First-principles data

MS-B86bl predicts that In2GaAlN4 (P-42m, no. 111) (-2% biaxial strain in the (001) plane) has a cell volume per atom of 13.1 Å³/atom. r2SCAN meta-GGA gives TiNb4 (C2/m, no. 12) a cell volume per atom of 17.8 Å³/atom. PET-OMAD-S+D3(BJ) (machine-learned potential) gives HfTeS4 (C2/m, no. 12) a cell volume per atom of 21.4 Å³/atom. HISS+SOC predicts that PtAu2 (P-3m1, no. 164) has a cell volume per atom of 16.4 Å³/atom. HSE06 hybrid DFT predicts that V2Pt (Fmmm) has a cell volume per atom of 13.7 Å³/atom. B1WC gives chalcopyrite AgGaSe2 (I-42d) a cell volume per atom of 24.1 Å³/atom. When it is measured, the volume is 24.26 Å³/atom (diffraction). HSE06 hybrid DFT predicts that Ag3Ga (Pm-3m, no. 221) (-1.6% biaxial strain in the (111) plane) has a cell volume per atom of 17.0 Å³/atom. r2SCAN+D3(BJ) gives Ca2RuH6 (Fm-3m, no. 225) a cell volume per atom of 10.1 Å³/atom. MACE-MPA-0 (machine-learned potential) gives BaEuIr2Ge6 (Amm2, no. 38) a cell volume per atom of 21.1 Å³/atom. DFT (PBEsol) predicts that MgAgBr3 (R-3) has a cell volume per atom of 26.5 Å³/atom. DFT (PBEsol) predicts that Ba3PCl3 (Pm-3m, no. 221) has a cell volume per atom of 36.0 Å³/atom. HSE12 gives Fe3PdP (Pm-3m, no. 221) a cell volume per atom of 15.7 Å³/atom. PET-OMat-S (machine-learned potential) predicts that ZnPbAs2 (I-42d, no. 122) has a cell volume per atom of 27.7 Å³/atom. HSEsol gives ZrAuAl (Amm2, no. 38) a cell volume per atom of 18.0 Å³/atom. optB88-vdW gives Y2PdAl6 (P-3m1, no. 164) a cell volume per atom of 19.2 Å³/atom. HSE06 hybrid DFT predicts that Zr2Ni2GaSb (I-42d, no. 122) has a cell volume per atom of 17.9 Å³/atom. HSE12s predicts that Hf2Zr2O (P-3m1, no. 164) has a cell volume per atom of 18.8 Å³/atom. PET-OMAD-S (machine-learned potential) predicts that TaNbAsN (Pmm2, no. 25) has a cell volume per atom of 13.9 Å³/atom. PET-MAD-S 1.6 (machine-learned potential) gives GeZr3C3Sn (Amm2, no. 38) a cell volume per atom of 19.0 Å³/atom. DFT (PBEsol) gives Ag9Pt (P4/mmm, no. 123) a cell volume per atom of 16.4 Å³/atom. WC gives CsMgCuSe2 (Cmme, no. 67) a cell volume per atom of 27.7 Å³/atom. HISS gives LaCeIr2Ga6 (Amm2, no. 38) (+1% biaxial strain in the (001) plane) a cell volume per atom of 19.6 Å³/atom. DFT (PBEsol) predicts that In2BNAs2 (Cm, no. 8) has a cell volume per atom of 18.3 Å³/atom. BEEF-vdW gives AgGeP (R3m, no. 160) a cell volume per atom of 23.3 Å³/atom.